{"compound": "Ga2SSe", "system": "2D sheet, 2L, parallel, top-layer S over bottom-layer Se", "method": "PBE+D3(BJ)", "theoretical energy gap [eV]": 1.83}
{"compound": "LuO3Y", "space_group": "P3m1", "method": "HSE06@PBE", "theoretical energy gap [eV]": 5.95}
{"compound": "GaInSe2", "system": "2D sheet, bilayer, parallel stacking, Se over Se", "method": "PBE+D3", "theoretical energy gap [eV]": 1.12}
{"compound": "CNNbTa", "space_group": "P3m1", "system": "2/2 superlattice", "method": "PBE", "theoretical energy gap [eV]": 0.00}
{"compound": "S2Sn", "system": "2D sheet, 2L, θ = 0°, S aligned over a deeper S atom", "method": "HSEsol", "theoretical energy gap [eV]": 2.26}
{"compound": "CSi2Sn", "space_group": "Pmn21", "method": "LDA", "theoretical energy gap [eV]": 0.30}
{"compound": "Br2Ca", "space_group": "Fm-3m", "method": "LDA", "theoretical energy gap [eV]": 3.60}
{"compound": "SSeW", "system": "2D sheet, untwisted bilayer, Se facing a hollow of the other layer", "method": "HSE06", "theoretical energy gap [eV]": 1.63}
{"compound": "CGd", "space_group": "Fm-3m", "method": "WC", "theoretical energy gap [eV]": 0.00}
{"compound": "AsPt3", "space_group": "I4/mmm", "method": "PBE", "theoretical energy gap [eV]": 0.00}
{"compound": "PdRu", "space_group": "R-3m", "system": "2/2 superlattice", "method": "PBE", "theoretical energy gap [eV]": 0.00}
{"compound": "GePd2Si", "space_group": "Pmn21", "method": "WC", "theoretical energy gap [eV]": 0.00}
{"compound": "IPZn2", "space_group": "R3m", "method": "PBE0@PBE", "theoretical energy gap [eV]": 2.49}
{"compound": "S2SeTeZn4", "space_group": "Pm", "method": "HSE06@PBE", "theoretical energy gap [eV]": 1.71}
{"compound": "MoS2Se2W", "space_group": "P3m1", "system": "4/4 superlattice", "method": "rVV10", "theoretical energy gap [eV]": 0.45, "lab value": "MoS2Se2W (alloy, P63/mmc): optical gap = 1.74 eV (nanostructure, UV-Vis absorbance)"}
{"compound": "cubic perovskite BaO3Zr", "method": "PBE", "theoretical energy gap [eV]": 3.17, "lab value": "band gap = 4.97 eV (powder, 295 K, diffuse reflectance)"}
{"compound": "Fe2MnNiB4", "space_group": "Pm", "system": "1 + 1 superlattice", "method": "optB88-vdW", "theoretical energy gap [eV]": 0.00}
{"compound": "InGaTe2", "system": "sheet, two layers, parallel, Te over a hollow", "method": "PBE+D4", "theoretical energy gap [eV]": 0.82}
{"compound": "HfO4Ti", "space_group": "I-4m2", "system": "1/1 superlattice", "method": "GW (G₀W₀@PBE)", "theoretical energy gap [eV]": 4.00, "lab value": "HfO4Ti (orthorhombic, Pbcn): optical gap = 3.42 eV (film, annealed, indirect allowed transition, XPS Hf:Ti 0.38:0.62, optical absorption)"}
{"compound": "LaGaO3", "space_group": "Pm-3m", "method": "HSE06+D3(BJ)", "theoretical energy gap [eV]": 4.77, "lab value": "LaGaO3 (Pnma): band gap = 4.4 eV"}
{"compound": "HfZrNb2S8", "space_group": "P2/m", "method": "PBE+D3(BJ)", "theoretical energy gap [eV]": 0.00}
{"compound": "Cd4SSeTe2", "space_group": "Pm", "method": "HSE06", "theoretical energy gap [eV]": 0.91}
{"compound": "S2SeSn2Te", "space_group": "P3m1", "method": "rSCAN", "theoretical energy gap [eV]": 0.00}
{"compound": "MgNb3", "space_group": "Pm-3n", "method": "PBE", "theoretical energy gap [eV]": 0.00}
{"compound": "BiAsSe2Te", "system": "sheet, two layers, parallel, Te over Se", "method": "r2SCAN", "theoretical energy gap [eV]": 0.59}
{"compound": "AgAuO4Tl2", "space_group": "P-6m2", "method": "r2SCAN", "theoretical energy gap [eV]": 0.00}
{"compound": "CNTaW", "space_group": "P3m1", "system": "4/4 superlattice", "method": "SCAN", "theoretical energy gap [eV]": 0.00}
{"compound": "NiFe", "space_group": "P-6m2", "method": "WC", "theoretical energy gap [eV]": 0.00}
{"compound": "cristobalite-type BPO4", "space_group": "I-4", "method": "HSE06@PBE", "theoretical energy gap [eV]": 9.42}
{"compound": "CoFeNi2Pd2Pt2", "space_group": "Pmmm", "system": "1/1 superlattice", "method": "PBEsol", "theoretical energy gap [eV]": 0.00}
{"compound": "N2NbSY", "space_group": "P-6m2", "method": "PBEsol", "remark": "doubtful: the gap is so narrow that the bands may be crossed or inverted", "theoretical energy gap [eV]": 0.14}
{"compound": "LaNiC2", "space_group": "Amm2", "method": "LDA", "theoretical energy gap [eV]": 0.00, "lab value": "band gap = 0 eV (a metal, no gap)"}